AsLa2P in R-3m by DFT (PBEsol) -> cell volume per atom 28 Å^3/atom
Ge2Si in Imm2 by GFN1-xTB (tight binding) -> cell volume per atom 24 Å^3/atom
Cu2Te2Se in R-3m by DFT (PBEsol) -> cell volume per atom 21 Å^3/atom
V3In in Pm-3n by DFT (r2SCAN) -> cell volume per atom 15 Å^3/atom
monoclinic P2W, +1.5% (100) biaxial strain by DFT (PBEsol) -> cell volume per atom 15 Å^3/atom [experimental value: unstrained P2W (C2/m): volume = 14.60 Å³/atom (diffraction)]
intermetallic MoCo2NiAl2 in I4mm by optPBE-vdW -> cell volume per atom 12 Å^3/atom
Na2SnGeCl6 in R3 by DFT (r2SCAN) -> cell volume per atom 30 Å^3/atom
As2GaN3 in P3m1 by DFT (LDA) (remark: doubtful: it relaxed to a cell whose proportions differ from the given one's by over 8%) -> cell volume per atom 15 Å^3/atom
AsTe2Y3 in P-3m1, -0.75% (0001) biaxial strain by TM -> cell volume per atom 27 Å^3/atom
intermetallic Mo2RuIr5Al4 in I4/mmm, uniaxially strained by +1.6% along [100] by hybrid DFT (HSE06) -> cell volume per atom 14 Å^3/atom
AsIn3S2 in Immm by SevenNet-0 (machine-learned potential) -> cell volume per atom 23 Å^3/atom
intermetallic PtGa in P63/mmc by OFR2 -> cell volume per atom 17 Å^3/atom
intermetallic KRbSr2Bi2 in P4mm by r2SCAN+D4 -> cell volume per atom 47 Å^3/atom
intermetallic W3Ti in Pm-3n by MS-B86bl -> cell volume per atom 16 Å^3/atom
Au4Ba2GaIn2Zn in C222, -1% (001) biaxial strain by BEEF-vdW -> cell volume per atom 26 Å^3/atom
intermetallic Hf8Fe3Ni in P422 by optB88-vdW -> cell volume per atom 18 Å^3/atom